Task: estimate the r²SCAN+D3(BJ) result for Cu2MgCl4 (P-42m) (remark: without LO-TO splitting).
Answer: highest optical phonon frequency at Γ 359 cm^-1

Q: What does DFT-PBEsol give for Ti4TaV3Mn2 (Amm2) (+3% uniaxial strain along [100]) (remark: without LO-TO splitting)?
A: The highest optical phonon frequency at Γ is 312 cm^-1.

Q: What does DFT-HSE06 give for cubic antiperovskite Ca3GeO (Pm-3m) (-0.75% uniaxial strain along [001]) (remark: without LO-TO splitting)?
A: The highest optical phonon frequency at Γ is 352 cm^-1.

Q: What does DFT-r2SCAN give for Al5PSb4 (I-4) (remark: without LO-TO splitting)?
A: The highest optical phonon frequency at Γ is 390 cm^-1.

Task: estimate the DFT-PBEsol result for InAl5Sb6 (C222) (remark: without LO-TO splitting).
Answer: highest optical phonon frequency at Γ 328 cm^-1

Task: estimate the DFT-HSE06 result for Ni2CuSn (I4/mmm) (remark: doubtful: it relaxed to a cell whose proportions differ from the given one's by over 8%; without LO-TO splitting).
Answer: highest optical phonon frequency at Γ 236 cm^-1

Q: What does r²SCAN+D3(BJ) give for KAuSe2 (P4/mbm) (remark: without LO-TO splitting)?
A: The highest optical phonon frequency at Γ is 228 cm^-1.
Experiment gives it a highest zone-centre phonon of 231 cm⁻¹ (far-infrared absorption).

Task: estimate the PET-OMat-S (machine-learned potential) result for Sn4Ge7Si (P3m1) (remark: without LO-TO splitting).
Answer: highest optical phonon frequency at Γ 345 cm^-1

Task: estimate the DFT-r2SCAN result for TiCr2Mn (F-43m) (remark: without LO-TO splitting).
Answer: highest optical phonon frequency at Γ 330 cm^-1

Task: estimate the DFT-HSE06 result for Sb3Te2 (R-3m) (remark: without LO-TO splitting).
Answer: highest optical phonon frequency at Γ 173 cm^-1

Q: What does PET-OMat-S (machine-learned potential) give for BNbO4 (I-4) (constrained to the BVO4 lattice) (remark: without LO-TO splitting)?
A: The highest optical phonon frequency at Γ is 1019 cm^-1.

Q: What does DFT (LDA) give for NiMoF6 (R-3) (remark: doubtful: it relaxed to a cell whose proportions differ from the given one's by over 8%; without LO-TO splitting)?
A: The highest optical phonon frequency at Γ is 597 cm^-1.

Q: What does SevenNet-0 (machine-learned potential) give for Y2ZrInN (P4/mmm) (remark: without LO-TO splitting)?
A: The highest optical phonon frequency at Γ is 368 cm^-1.

Task: estimate the DFT-PBEsol result for ScAg3As2O8 (C2/m) (+3% strain along [010], no Poisson relaxation) (remark: without LO-TO splitting).
Answer: highest optical phonon frequency at Γ 805 cm^-1

Task: estimate the DFT-r2SCAN result for Mg2Si2P3As (C2) (remark: without LO-TO splitting).
Answer: highest optical phonon frequency at Γ 475 cm^-1

Task: estimate the DFT-PBEsol result for TaNbBi2 (Pmm2) (-1% biaxial strain in the (010) plane) (remark: without LO-TO splitting).
Answer: highest optical phonon frequency at Γ 218 cm^-1

Task: estimate the rVV10 result for MnGe2I6 (C2/m) (constrained to the MgGe2I6 lattice) (remark: without LO-TO splitting).
Answer: highest optical phonon frequency at Γ 164 cm^-1

Task: estimate the PET-OMAD-S (machine-learned potential) result for Sn7Si3 (R3m) (remark: without LO-TO splitting).
Answer: highest optical phonon frequency at Γ 427 cm^-1

Task: estimate the DFT-PBEsol result for Cd2HgBe2Te5 (R3m) (remark: without LO-TO splitting).
Answer: highest optical phonon frequency at Γ 466 cm^-1

Task: estimate the rVV10 result for Sn2Se3Te (P-6m2) (remark: without LO-TO splitting).
Answer: highest optical phonon frequency at Γ 170 cm^-1

Task: estimate the r²SCAN+D4 result for Sr2OPo (P4/nmm) (remark: without LO-TO splitting).
Answer: highest optical phonon frequency at Γ 387 cm^-1

Task: estimate the HSE06+D3 result for fluorite-type SrCl2 (-0.8% uniaxial deformation along [110]) (remark: without LO-TO splitting).
Answer: highest optical phonon frequency at Γ 183 cm^-1

Q: What does MACE-MPA-0 (machine-learned potential) give for Pt10SnGe (P-1) (remark: without LO-TO splitting)?
A: The highest optical phonon frequency at Γ is 186 cm^-1.

Task: estimate the DFT-r2SCAN result for Y2SbTe (P4/mmm) (remark: without LO-TO splitting).
Answer: highest optical phonon frequency at Γ 174 cm^-1